When MoSc<sub>2</sub>Ge<sub>2</sub> [P4/mbm, No. 127] is calculated with r²SCAN, the average volume per atom is 18.0 A^3/atom. We ran r²SCAN+rVV10 on Rb3YPu2S6 [C2/m] and found that its average volume per atom is 27.9 A^3/atom. We ran r²SCAN on CoFeGeSi [P2<sub>1</sub>, No. 4] and found that its average volume per atom is 11.5 A^3/atom. When C<sub>6</sub>H<sub>4</sub>Cl<sub>3</sub>NO<sub>2</sub>S [P2<sub>1</sub>/c, No. 14] is calculated with r²SCAN+rVV10, the average volume per atom is 13.4 A^3/atom. In experiments on it, the volume is 14.51 Å³/atom (299 K, diffraction). When Co<sub>2</sub>Tl<sub>3</sub>KCl<sub>8</sub> [P-3m1, No. 164] is calculated with r²SCAN+U+rVV10, the average volume per atom is 29.6 A^3/atom. We ran r²SCAN on PdCu3Zn [C2/m] and found that its average volume per atom is 12.6 A^3/atom. We ran r²SCAN on Co<sub>4</sub>TaTi<sub>5</sub> [P4/mmm, No. 123] and found that its average volume per atom is 14.2 A^3/atom. We ran r²SCAN on Co<sub>9</sub>TaSc<sub>2</sub> [R-3m, No. 166] and found that its average volume per atom is 12.9 A^3/atom. When SnCrMg<sub>14</sub> [Amm2, No. 38] is calculated with r²SCAN, the average volume per atom is 22.0 A^3/atom. We ran r²SCAN+U on Ni<sub>2</sub>CdAsO<sub>6</sub> [P1, No. 1] and found that its average volume per atom is 10.3 A^3/atom. When PdLa<sub>2</sub>Si [P2<sub>1</sub>/m, No. 11] is calculated with r²SCAN, the average volume per atom is 26.4 A^3/atom. When YSrBaSbO<sub>6</sub> [P222, No. 16] is calculated with r²SCAN, the average volume per atom is 14.6 A^3/atom.